Simulation summary

According to PBE, S_O (site 2 of 4) in HfZr2TiO8 (P2, No. 3) (1 out of 32) has a calculated width of the largest electronic gap close to EF of 2.437 eV and a calculated electronic gap between occupied and empty levels of 2.437 eV.

According to r²SCAN, zinc(II) oxide (I4/mmm, No. 139) (biaxially strained by -0.8% in the (001) plane) has a calculated width of the largest electronic gap close to EF of 1.535 eV and a calculated electronic gap between occupied and empty levels of 1.535 eV. In the lab, unstrained ZnO (wurtzite, P63mc) shows a band gap of 3.37 eV (bulk).

At the LDA level, Cu substituting for Zn (next to 4 Se) in CdZn3S2Se2 (Cm) (under +2.4% of biaxial strain in the (11-20) plane (on the ordered crystal's own axes), 1 in 12) shows a calculated width of the largest electronic gap close to EF of 0.546 eV and a calculated electronic gap between occupied and empty levels of 0.000 eV.

At the r²SCAN level, neutral N_i in Y3ScIn2N6 (Pmmm, No. 47) (24-atom supercell) shows a calculated width of the largest electronic gap close to EF of 0.540 eV and a calculated electronic gap between occupied and empty levels of 0.000 eV.

According to PBEsol, KRb2Au3Sb2 (R-3m, No. 166) has a calculated width of the largest electronic gap close to EF of 1.056 eV and a calculated electronic gap between occupied and empty levels of 1.056 eV.

According to HSE03, neutral Mg_Si in Mg2GeSiO6 (R3, No. 146) (40-atom supercell) has a calculated width of the largest electronic gap close to EF of 5.310 eV, a calculated electronic gap between occupied and empty levels of 0.131 eV, a M_tot per cell of 2 μ_B and a maximum local spin moment of 0.253 μ_B.

According to PBE, a sheet of Sb2Se3 has a calculated width of the largest electronic gap close to EF of 0.750 eV and a calculated electronic gap between occupied and empty levels of 0.750 eV.

At the HSE06@PBE level, neutral V_Si in quartz (silicon dioxide) (P3_121, No. 152) (27-atom supercell) shows a calculated width of the largest electronic gap close to EF of 3.976 eV, a calculated electronic gap between occupied and empty levels of 0.981 eV, a M_tot per cell of 4 μ_B and a maximum local spin moment of 0.584 μ_B. Experimentally, undoped SiO2 (hexagonal, P3121) has a band gap of 8.9 eV (direct).

At the PBE0@PBE level, Pb_Al in aluminum orthophosphate (I-4, No. 82) (doped at 1 in 8, biaxially strained by -1% in the (001) plane) shows a calculated width of the largest electronic gap close to EF of 4.286 eV, a calculated electronic gap between occupied and empty levels of 2.065 eV, a M_tot per cell of 1 μ_B and a maximum local spin moment of 0.196 μ_B. When undoped AlPO4 (phase not stated) is measured, the optical gap is 8.1 eV.

According to PBE+D3(BJ), a neutral Se vacancy in WSSe (P-6m2) (24-atom cell) has a calculated width of the largest electronic gap close to EF of 0.693 eV and a calculated electronic gap between occupied and empty levels of 0.693 eV. Measurements on WSSe (P3m1) find an optical gap of 1.84 eV (film, 1 layer, photoluminescence band centre).

At the PBE level, zinc at the boron position in zinc-blende BN (12.5% Zn substitution) shows a calculated width of the largest electronic gap close to EF of 3.511 eV and a calculated electronic gap between occupied and empty levels of 0.000 eV. Experimentally, undoped BN (β, F-43m) has a band gap of 6.27 eV (indirect).

At the HSE06@PBE level, neutral V_Te (next to 1 Bi and 2 Sb) in a sheet of BiSbTe3 (20-atom supercell) shows a calculated width of the largest electronic gap close to EF of 0.577 eV and a calculated electronic gap between occupied and empty levels of 0.411 eV.

According to HSE06, a sheet of Bi2InSbS2Te4 has a calculated width of the largest electronic gap close to EF of 1.329 eV and a calculated electronic gap between occupied and empty levels of 1.329 eV.

According to LDA, a neutral Ga-on-Al antisite (site 1 of 5) in GaAl5PAs5 (Pm) (24-atom cell) has a calculated width of the largest electronic gap close to EF of 1.327 eV and a calculated electronic gap between occupied and empty levels of 1.327 eV.

According to PBEsol, neutral V_Zn (site 3 of 3) in ordered Mg0.25Zn0.75O (Cm, No. 8) ((11-20)-oriented, in-plane biaxial strain of -2.4%, supercell size 32 atoms) (remark: doubtful: the moment doesn't fit the electron count, so bands are partly filled on this k-mesh) has a calculated width of the largest electronic gap close to EF of 1.306 eV and a calculated electronic gap between occupied and empty levels of 0.000 eV. Measurements on Mg0.25Zn0.75O (alloy, wurtzite, P63mc) find a band gap of 3.8 eV (film, 300 K, optical absorption).

According to r²SCAN, Na_Mg (site 1 of 2) in dimagnesium silicate (P-3m1, No. 164) (12.5% Na substitution) has a calculated width of the largest electronic gap close to EF of 5.355 eV and a calculated electronic gap between occupied and empty levels of 0.000 eV. Experiment gives undoped Mg2SiO4 (forsterite, Pnma) an optical gap of 7.5 eV (single crystal, onset of absorption, possibly excitonic, band gap may be higher, optical transmission).

According to r²SCAN+D3(BJ), Ga3AsN2 (Cmc2_1, No. 36) has a calculated width of the largest electronic gap close to EF of 1.856 eV and a calculated electronic gap between occupied and empty levels of 1.856 eV.

At the PBE+D3(BJ) level, InAl2PAs2 (Cm, No. 8) shows a calculated width of the largest electronic gap close to EF of 1.288 eV and a calculated electronic gap between occupied and empty levels of 1.288 eV.

At the mBJ level, Zn substituting for Ga in GaAlO3 (R32) (1 in 8) shows a calculated width of the largest electronic gap close to EF of 5.060 eV and a calculated electronic gap between occupied and empty levels of 0.000 eV. Experimentally, GaAlO3 (alloy, R-3c) has a band gap of 6.45 eV (film, XPS energy-loss onset).

At the PBE0 level, neutral O_i in galena (lead sulphide) (32-atom supercell) shows a calculated width of the largest electronic gap close to EF of 1.509 eV and a calculated electronic gap between occupied and empty levels of 1.509 eV. In experiments on undoped PbS (NaCl type, Fm-3m), the band gap is 0.42 eV.

At the PBE+D3 level, Ge substituting for Ga (site 1 of 3) in AlGaAs2 (Cm) (11.1% Ge) shows a calculated width of the largest electronic gap close to EF of 0.429 eV and a calculated electronic gap between occupied and empty levels of 0.000 eV.

According to HSEsol, ordered Hf0.25Ti0.75O2 (Amm2, No. 38) has a calculated width of the largest electronic gap close to EF of 4.484 eV and a calculated electronic gap between occupied and empty levels of 4.484 eV.

At the r²SCANh level, a neutral Te vacancy (next to 4 Mg) in Mg3MnTe4 (P-4m2) (32-atom cell) shows a calculated width of the largest electronic gap close to EF of 2.530 eV, a calculated electronic gap between occupied and empty levels of 2.530 eV, a M_tot per cell of 0.000 μ_B and a maximum local spin moment of 4.430 μ_B.

According to PBE, Bi_Mg in MgZnSi2O6 (R3, No. 146) (1 out of 4) has a calculated width of the largest electronic gap close to EF of 3.455 eV and a calculated electronic gap between occupied and empty levels of 0.000 eV.